First-principles data

We ran PBEsol on InGa2Al2As5 (space group I-4m2, #119) (+1% biaxial strain in the (001) plane) and found that its lattice constant a is 4.110 Å, its lattice constant c is 28.49 Å, its density is 4.713 g/cm³, its mean distance to the nearest neighbour is 2.486 Å, its shortest distance from Ga to its first shell of neighbours is 2.469 Å and its longest distance from Ga to its first shell of neighbours is 2.480 Å.
When Ta2VC3 (space group Immm, #71) (+2.4% biaxial strain in the (100) plane, other dimensions held) is calculated with PBEsol, the theoretical band gap is 0.0 eV.
When Mg2Cd3Zn3O8 (space group P3m1) (+2.4% uniaxial strain along [0001]) is calculated with PBEsol, the theoretical smallest direct gap is 0.250 eV.
When Ta4RhAl11 (space group C222) is calculated with LDA, the density of states within about 0.4 eV of the Fermi level is 0.402 states/eV per atom.
When unstrained ZrN (Fm-3m) is measured, the band gap is 0 eV (a metal, no gap). When ZrN (space group P6_3/mmc, #194) (+1.5% uniaxial strain along [11-20], other dimensions held) is calculated with LDA, the theoretical band gap is 0.0 eV.
We ran MS2 on a two-dimensional structure of Ga2SeTe2 (remark: doubtful) and found that its work function is 5.1 eV.
When a two-dimensional structure of WSe2 (on the lattice of WS2) is calculated with PBEsol, the theoretical smallest direct gap is 2.098 eV.
Experimentally, ZrS2 (hexagonal, P-3m1) has a density of 3.82 g/cm³ (theoretical density). When ZrS2 (space group Pca2_1, #29) is calculated with PBEsol, the density is 4.423 g/cm³, the mean distance to the nearest neighbour is 2.514 Å, the lattice constant a is 6.376 Å, the lattice constant b is 6.014 Å, the lattice constant c is 6.084 Å and the shortest distance from Zr to another atom is 2.469 Å.
We ran PBEsol on Fe3Co2Ni (space group P4/mmm, #123) (+3% biaxial strain in the (001) plane) and found that its net magnetic moment is 2.1 μB/atom.
We ran LDA on ScP (space group Fm-3m, #225) and found that its density of states within about 0.2 eV of the Fermi level is 0.134 states/eV per atom, its shear modulus (Hill average) is 70.44 GPa, its Young's modulus (Hill average) is 174.3 GPa, its elastic constant C11 is 258.4 GPa, its elastic constant C12 is 36.59 GPa and its elastic constant C44 is 51.55 GPa.
As measured, unstrained Sr2MoO4 (K2MgF4 type, I4/mmm) has a = 3.92, c = 12.84 Å. When layered perovskite Sr2MoO4 (space group I4/mmm) (+1.5% biaxial strain in the (001) plane) is calculated with PBEsol, the lattice constant a is 3.937 Å, the lattice constant c is 12.71 Å, the density is 5.653 g/cm³, the mean distance to the nearest neighbour is 2.123 Å, the shortest distance from Mo to its first shell of neighbours is 1.968 Å and the longest distance from Mo to its first shell of neighbours is 2.078 Å.
When SiGe9 (space group Imm2, #44) is calculated with SevenNet-l3i5 (machine-learned potential), the elastic Debye temperature is 287.3 K.